Calculated properties

1. YPaO4 (space group I41/amd): r²SCAN+rVV10 volume per atom 13 Å^3/atom
2. intermetallic ErCu4Al (space group Cmmm, no. 65): DFT-r2SCAN volume per atom 15 Å^3/atom
3. Bi2Pb2O2S3 (space group C2/m, no. 12): r²SCAN+rVV10 volume per atom 22 Å^3/atom
4. TaNa3I2F6 (space group P-3, no. 147): r²SCAN+rVV10 volume per atom 21 Å^3/atom
5. lanthanum palladium silicide LaPd2Si2 (space group I4/mmm, no. 139): DFT-r2SCAN volume per atom 18 Å^3/atom
6. CsCl-type RhLu: DFT-PBE volume per atom 19 Å^3/atom; vs expt.: volume 18.50 Å³/atom (diffraction)
7. Zr2YPo3Te3 (space group P-31m, no. 162): r²SCAN+rVV10 volume per atom 33 Å^3/atom
8. potassium thallium indium chloride KTl2InCl4 (space group Imm2, no. 44): r²SCAN+rVV10 volume per atom 27 Å^3/atom
9. Ca(OH)I (space group Pnma): r²SCAN+rVV10 volume per atom 22 Å^3/atom
10. sodium calcium erbium fluoride NaCaErF6 (space group P3, no. 143): DFT-r2SCAN volume per atom 12 Å^3/atom
11. radium barium oxide RaBa3O4 (space group Pm-3m, no. 221): DFT-r2SCAN volume per atom 22 Å^3/atom
12. PON (space group P32): DFT-r2SCAN volume per atom 11 Å^3/atom
13. GdAlSi (space group P-6m2): DFT-r2SCAN volume per atom 20 Å^3/atom
14. ScGaO4H2 (space group Pm, no. 6): DFT-r2SCAN volume per atom 9 Å^3/atom
15. AlInTeO6 (space group P312, no. 149): DFT (LDA) volume per atom 11 Å^3/atom
16. BeSiAsI (space group P-3m1, no. 164): HSE06+D3 volume per atom 23 Å^3/atom